Calculated properties

## thallium bismuth telluride (TlBiTe2) (R-3m)
WC results
volume per atom: 33.5 Å³ per atom

## SnSi3Ge4 (Amm2)
PBE results
lattice constant a: 4.064 Å
unit-cell parameter b: 8.145 Å
unit-cell edge length c: 11.52 Å
volumetric mass density: 4.300 g/cc
⟨dNN⟩: 2.453 Å
shortest Ge–X distance (X in the first shell): 2.403 Å

## Ti2CO2 (I-4m2)
GW (G0W0@PBE) results
theoretical lowest direct band-gap energy E_dir: 1.762 eV

## IrCoAl2 (I4/mmm)
revPBE results
volume per atom: 13.0 Å³ per atom

## HgZnSeTe (R3m)
r2SCAN+rVV10 results
volume per atom: 28.6 Å³ per atom

## GeSb2S4 (I-4m2)
MACE-MPA-0 (machine-learned potential) results
remark: without LO-TO splitting
maximum zone-center phonon frequency (no LO-TO splitting): 225 1/cm

## In2PSb (P3m1)
PBE results
remark: without LO-TO splitting
maximum zone-center phonon frequency (no LO-TO splitting): 279 1/cm

## InGaS2 (P-6m2)
optB86b-vdW results
softest optical mode frequency at q = 0 (negative if unstable): 26.24 1/cm

## CdSnS2 (R3m), -0.75% uniaxial strain along [1-100]
PBE+D3(BJ) results
remark: without LO-TO splitting
maximum zone-center phonon frequency (no LO-TO splitting): 299 1/cm

## cubic diamond (carbon), (001)-plane biaxial strain: +3%
r2SCAN+D3(BJ)-ATM results
total (electronic + ionic) dielectric constant: 5.9
measured: unstrained C (diamond, Fd-3m): static permittivity = 5.7 (dc)

## tungsten trisulfide (WS3) (P4/nmm), at 4 gigapascals
PBEsol results
relative enthalpy ΔH vs. the P6/mmm polymorph: -16.93 meV per atom

## SnGeSi4O12 (C2), -1.6% biaxial strain in the (001) plane
SevenNet-l3i5 (machine-learned potential) results
strain energy: 1.531 meV per atom
half-trace of the in-plane stress tensor (compression negative): -1.108 GPa

## In4AlAs5 (Cm)
PET-OMAD-S (machine-learned potential) results
formation energy per atom: -0.24 eV per atom

## rock salt tin monophosphide (Fm-3m), +4.5% uniaxial deformation along [001]
PBE+D3(BJ) results
softest optical mode frequency at q = 0 (negative if unstable): -108.5 1/cm

## Mg2Cd3Zn3O8 (P3m1)
PBEsol results
volume per atom: 13.4 Å³ per atom

## rock salt lead telluride (Fm-3m)
PBEsol results
lattice constant a: 6.435 Å
volumetric mass density: 8.347 g/cc
⟨dNN⟩: 3.217 Å
shortest Pb–X distance (X in the first shell): 3.217 Å
longest Pb–neighbour distance in the first coordination sphere: 3.217 Å
measured: a = 6.454 Å (fcc, 298 K), density = 8.15 g/cm³ (altaite, 298 K)

## ZrTaTi6Si8 (Pmm2), at 4 gigapascals
PBE results
mean density of states in a window of roughly ±0.4 eV centred on EF: 0.576 states/eV per atom

## rutile hafnium oxide
PBEsol results
energy relative to the Pbca phase: 47.47 meV per atom

## Ge3Si (R3m), (0001)-plane biaxial strain: -2.25%
Tersoff (force field) results
strain energy: 13.92 meV per atom
half-trace of the in-plane stress tensor (compression negative): -4.656 GPa

## SiGe (P-3m1), +1.2% biaxial strain in the (0001) plane
PBEsol results
lattice constant a: 3.963 Å
unit-cell edge length c: 12.87 Å
volumetric mass density: 3.822 g/cc
⟨dNN⟩: 2.402 Å
shortest Ge–X distance (X in the first shell): 2.422 Å
longest Ge–neighbour distance in the first coordination sphere: 2.470 Å

## In (Im-3m)
SevenNet-0 (machine-learned potential) results
volume per atom: 27.8 Å³ per atom
measured: In (I4/mmm): volume = 26.02 Å³/atom (diffraction)

## SbVBr8 (P2), -4.5% biaxial strain in the (010) plane, other dimensions held
LDA results
strain energy: 19.45 meV per atom
half-trace of the in-plane stress tensor (compression negative): -2.900 GPa

## niobium phosphide (NbP) (I4_1md), (001) biaxial strain, ε∥ = +1%, ε⊥ = 0
PBEsol results
⟨dNN⟩: 2.532 Å
shortest P–X distance (X in the first shell): 2.532 Å
longest P–neighbour distance in the first coordination sphere: 2.544 Å

## HfZrTi2Si4 (Pm), -1.5% uniaxial deformation along [001]
PET-OMAD-S (machine-learned potential) results
strain energy: 1.708 meV per atom
tension-positive uniaxial stress: -2.409 GPa

## ScInGa2O6 (R3), (0001)-plane biaxial strain: +0.75%
HSEsol results
theoretical lowest direct band-gap energy E_dir: 4.448 eV

## La2ZnHfO6 (Fm-3m)
LDA results
theoretical E_gap: 1.82 eV

## NbVO4 (I4_1md)
PET-OMat-S (machine-learned potential) results
remark: without LO-TO splitting
maximum zone-center phonon frequency (no LO-TO splitting): 784 1/cm

## In2GaYN4 (Pm), at 1.5 GPa
PBEsol results
average electron effective mass: 0.12 m_0

## Na5LiS6 (Amm2)
r2SCAN results
theoretical E_gap: 1.02 eV

## AuCu2Sn3 (Cm)
MACE-MPA-0 (machine-learned potential) results
volume per atom: 21.0 Å³ per atom

## Sr2HfRuO6 (I4/m)
HSE06 results
total magnetic moment per atom: 0.20 μB/atom

## TiPt2NiSi4 (Pm), (010)-plane biaxial strain: +1.6%
PBE results
theoretical E_gap: 0.00 eV